Calculated properties

Formula  Space group  System  Theory  Unit-cell edge length a [Å]  b lattice parameter [Å]  Unit cell dimension c [Å]  Calculated density [g/cc]  Mean nearest-neighbour distance [Å]  Minimum first-shell distance around Si [Å]  experiment
γ-Ca2SiO4  Pnma  -2% biaxial strain in the (100) plane  PBEsol  11.44  6.593  4.970  3.052  1.830  1.628  Ca2SiO4 (Pnma): a = 11.371, b = 6.782, c = 5.091 Å (diffraction, on the paper's own axes); unstrained Ca2SiO4 (α'H, Pnma): density 3.127 g/cm³ (high-temperature polymorph)